Computed values

## tantalum niobium carbide (TaNbC2) (P-6), nitrogen atom occupying a carbon lattice site (next to 3 Nb and 2 Ta), 16.7% N
DFT-r2SCAN results
remark: doubtful: the cell's symmetry or starting geometry may have kept it from a lower structure
a: 5.330 Å
lattice parameter c: 5.944 Å
mean dopant–neighbour distance over the 5 closest atoms: 2.168 Å
volumetric strain based on volume per atom: -0.853 %

## yttrium scandium aluminum nitride (Y2ScAlN4) (R3m)
PET-OMAD-S (machine-learned potential) results
lowest optical phonon frequency at Γ (imaginary shown as negative): 115.1 cm-1

## tantalum nitride (TaN) (P-3m1), neutral nitrogen-site vacancy, 36-atom cell
WC results
DOS near EF (about ±0.4 eV): 0.341 states/eV per atom

## BiSbSeTe2 (C2/m), isolated sheet, 1 layer
PBE+D3(BJ) results
calculated VBM–CBM gap: 0.8 eV

## Cs3SbAsI9 (P3m1)
DFT-r2SCAN results
volume: 46 Å3/atom

## NaSi2 (P4132), (001) surface, 6.4 Å film
DFT-PBEsol results
surface energy: 0.6 J m⁻²

## sodium indium sulfide (Na5InS4) (P2_1/m)
DFT-PBEsol results
a: 6.700 Å
lattice parameter b: 8.755 Å
lattice parameter c: 7.807 Å
mass per unit volume: 2.597 g/cm³
avg. NN distance rNN: 2.620 Å
cell angle beta (conventional cell): 91.07 deg

## Ga5NP3As (Imm2)
r2SCAN+D4 results
formation energy per atom: -0.4 eV per atom

## Hf3ZrS8 (P2/m)
PET-OMat-S+D3(BJ) (machine-learned potential) results
formation energy per atom: -1.7 eV per atom

## VCrBr5Cl, sheet
DFT-PBEsol results
remark: doubtful
conduction band minimum below the vacuum level: 5.5 eV

## barium calcium tungsten oxide (Ba2CaWO6) (I4/m), neutral barium-site vacancy, 30-atom cell
DFT-r2SCAN results
calculated max. energy gap near EF: 2.832 eV
calculated highest occupied to lowest unoccupied eigenvalue gap: 0.259 eV
experiment: undoped Ba2CaWO6 (I4/m): band gap = 3.6 eV (powder, diffuse reflectance)

## InSb-I(110) surface, 11.7 Å film
DFT-PBEsol results
E_vac − E_VBM: 4.5 eV
experiment: ionisation energy = 4.84 eV (single crystal, (110) face, 1x1 surface)

## La2C2IBr, sheet
DFT-PBEsol results
DOS near EF (about ±0.4 eV): 0.272 states/eV per atom

## rock-salt HfN (Fm-3m), (110) surface, 12.7 Å film
r2SCAN+SOC results
electron work function: 3.6 eV
experiment: HfN (Fm-3m): work function = 3.7 eV

## MoSeTe (P-6m2), arsenic atom occupying a selenium lattice site, 1 in 8
PBE+D3(BJ) results
a: 3.396 Å
lattice parameter c: 12.94 Å
mean dopant–neighbour distance over the 3 closest atoms: 2.550 Å
volumetric strain based on volume per atom: -1.361 %

## ZrTiSe2Te2 (Pm), sheet, 3 layers
DFT-r2SCAN results
remark: doubtful
electron work function: 5.1 eV